Simulation summary

## CdTiVO4 (Cm)
r²SCAN results
avg. NN distance at the Cd site (3 neighbors): 2.135 angstrom

## tantalum phosphide (TaP) (I4₁md, tetragonal), +1.5% isotropic strain within the (100) plane
rMGGAC results
theoretical E_g: 0.00 eV
observed: unstrained TaP (I41md): band gap = 0 eV (metallic, no gap)

## HgO (Pm-3m), on the lattice of CdO
HSE results
theoretical E_g: 0.00 eV
observed: unstrained HgO (Pnma): band gap = 2.19 eV (powder, photoconductivity)

## C₄H₁₂Br₄FeP (F4̄3m, cubic), +2% (001) biaxial strain, out-of-plane dimension fixed
r2SCAN+rVV10 results
largest atomic spin magnetic moment: 3.865 μ_B

## ZnTeSe₄ (P2/c, monoclinic)
HSE results
theoretical E_g: 0.00 eV

## PtCu3 (P4/nmm), +1.2% biaxial strain in the (001) plane
GGA-PBEsol results
remark: doubtful
total energy per atom referenced to zero strain: 1.042 meV per atom

## Mo₅CrTa₆ (Immm, orthorhombic), +3% (010) biaxial strain, out-of-plane dimension fixed
r²SCAN results
remark: doubtful
total energy per atom referenced to zero strain: 46.43 meV per atom

## PbBeN₂ (I4̄2d, tetragonal)
r²SCAN results
electron band mass: 0.10 mₑ

## V₃WO₈ (Cmmm, orthorhombic), +1% isotropic strain within the (001) plane
r²SCAN results
density of electronic states g(E) within roughly 0.4 eV on either side of the Fermi level: 0.337 states/eV per atom
near-E_F spin polarization: 98.36 %
largest atomic spin magnetic moment: 1.684 μ_B
total energy per atom referenced to zero strain: 2.464 meV per atom
mean in-plane stress (negative in compression): 4.220 GPa

## Mo₄Ru₃ (I4/mmm, tetragonal), lattice fixed to that of W₃Mo₄
vdW-DF-cx results
theoretical E_g: 0.00 eV

## Pb₂HgMgP₄ (I4̄, tetragonal)
PBEsol+D3 results
K_0: 63 GPa

## RhAuSe₂ (P6₃/mmc, hexagonal), +6.75% [0001]/[112̄0] shear strain
HSE results
theoretical lowest direct bandgap: 1.648 eV
total energy per atom referenced to zero strain: 4.739 meV per atom
shear component of the stress tensor: 1.036 GPa